TiVP in P-62m; DFT (r2SCAN); volume per atom 14 A^3/atom
Hf3Ta2O11 in P21/c; hybrid DFT (HSE06); theoretical E<sub>g</sub> 5.0 eV
tricalcium dinitride in P-3m1; DFT (r2SCAN); magnetization M 0.0 μB per atom
CsCl-type common salt; DFT (PBE); volume per atom 22 A^3/atom [observed: NaCl (Fm-3m): volume = 22.43 Å³/atom (diffraction)]
Co<sub>7</sub>Ni in R-3m; DFT (r2SCAN); magnetization M 1.7 μB per atom
NaCaSbO<sub>4</sub> in P2/c; DFT (r2SCAN); mass per unit volume 3.74 g cm⁻³; cohesive energy per atom 4.57 eV/atom
Na<sub>2</sub>Cu<sub>4</sub>OSe<sub>2</sub> in I4/mmm; r2SCAN+rVV10; magnetization M 0.0 μB per atom
Si4B2O9F4 in P1; DFT (PBE); formation enthalpy -2.8 eV/atom
CrB2O4 in P21/c; r2SCAN+U; formation enthalpy -2.4 eV/atom
dysprosium metaborate in C2/c; hybrid DFT (HSE06) (remark: 4f levels left out); theoretical E<sub>g</sub> 7.6 eV
Sc<sub>2</sub>MnGa<sub>6</sub> in Fm-3m, transition: Curie; PBE linear response, Monte Carlo; Curie temperature from linear response 510 K
Li2SrCdP2 in Pmc21; DFT (PBEsol); theoretical minimum direct band gap 0.91 eV
TbAs in Fm-3m; DFT (PBE); volume per atom 25 A^3/atom [observed: volume = 24.73 Å³/atom (diffraction)]
SrIr<sub>2</sub>As<sub>2</sub> in I4/mmm; DFT (PBE); magnetization M 0.0 μB per atom
monochlorogermane in Cmc2<sub>1</sub>; r2SCAN+rVV10; mass per unit volume 2.36 g cm⁻³; signed distance to the hull of all other phases (positive above) 44 meV/atom; cohesive energy per atom 2.72 eV/atom
TlBa<sub>2</sub>TaO<sub>6</sub> in I4/m; r2SCAN+rVV10; magnetization M 0.0 μB per atom
SnO in P63/m; DFT (PBE); mass per unit volume 5.17 g cm⁻³; signed distance to the hull of all other phases (positive above) 120 meV/atom; cohesive energy per atom 4.29 eV/atom [observed: SnO (P4/nmm): cohesive energy = 837.1 kJ/mol, or 4.338 eV per atom (atomisation enthalpy at 298 K); SnO (tetragonal, P4/nmm): density = 6.446 g/cm³ (273 K)]
La3Pt2Sn3 in Cmcm; DFT (r2SCAN); magnetization M 0.0 μB per atom
layered LiVO<sub>2</sub> in R-3m; DFT (r2SCAN); magnetization M 0.0 μB per atom
CeMo4O13 in Cmm2; DFT (r2SCAN) (remark: the magnetic order is undecided); largest atomic magnetic moment 0.88 μB; μ_0M_s 0.00 T; magnitude of the spin polarization at the Fermi level 0.0 %
Sr<sub>3</sub>AsTe<sub>2</sub> in P6<sub>3</sub>/mcm; DFT (PBE); mass per unit volume 4.54 g cm⁻³; signed distance to the hull of all other phases (positive above) 164 meV/atom; cohesive energy per atom 3.47 eV/atom; D(E<sub>F</sub>) 0.26 per eV per atom
Lu<sub>6</sub>MnBi<sub>2</sub> in P-62m; DFT (r2SCAN); magnetization M 0.1 μB per atom
Na<sub>2</sub>AgBr<sub>3</sub> in P4/nmm; hybrid DFT (HSE06); theoretical E<sub>g</sub> 3.0 eV
MnGe3O7 in R-3; r2SCAN+U+rVV10; largest atomic magnetic moment 4.11 μB; μ_0M_s 0.00 T; magnetic energy difference ΔE = E<sub>other</sub> − E<sub>FM</sub> (lowest-energy other order) -1.5 meV per magnetic atom